Simulation summary

DFT (LDA) gives a 2D slab of Ga3TeSe2 (remark: doubtful: it includes the strain energy of another functional's geometry) a ΔE_mix vs. isostructural 2D GaTe and 2D GaSe of 8.130 meV atom⁻¹.
PBE+D3(BJ) predicts that N substituting for O (next to 1 Ge and 2 Si) in GeSiO4 in Cmmm, No. 65 (1 in 16) (remark: doubtful) has a total magnetization of the cell of 1 μ_B and a maximum local spin moment of 0.918 μ_B.
DFT-r2SCAN predicts that vanadium substituting for Ti in C54 titanium disilicide (25% V) has a cell parameter a of 4.730 angstrom, a cell length b of 8.145 angstrom, a lattice constant c of 8.463 angstrom, a mean dopant-site bond length (CN = 10) of 2.623 angstrom and an atomic volume change ΔΩ/Ω_0 of -2.925 %.
WC gives an orthorhombic indium monosulfide(010) slab in Pnnm, No. 58 (5.3 Å film) a vacuum work function of 4.6 eV.
PET-MAD-S 1.6 (machine-learned potential) gives a Ta2AsP(010) slab in Imm2, No. 44 (5.1 Å film) a surface energy of 2.8 J m⁻².
DFT-PBE gives a CoAg(11-20) slab in R-3m, No. 166 (6.8 Å film) a magnetic moment of 0.9 μ_B/atom.
DFT-PBE gives a Cd2ZnS3(11-20) slab in P3m1, No. 156 (6.1 Å film) an average nearest-neighbor distance of 2.404 angstrom, a vertical distance between the film's topmost and bottommost nuclei of 4.490 angstrom and a min. internuclear distance of 2.275 angstrom.
PBE0@PBE gives a 2D slab of α-germanium monoselenide (2 layers) an IP of 5.1 eV. As measured, GeSe (orthorhombic (GeS-type, Pnma)) has an ionisation energy of 5.47 eV (photoemission).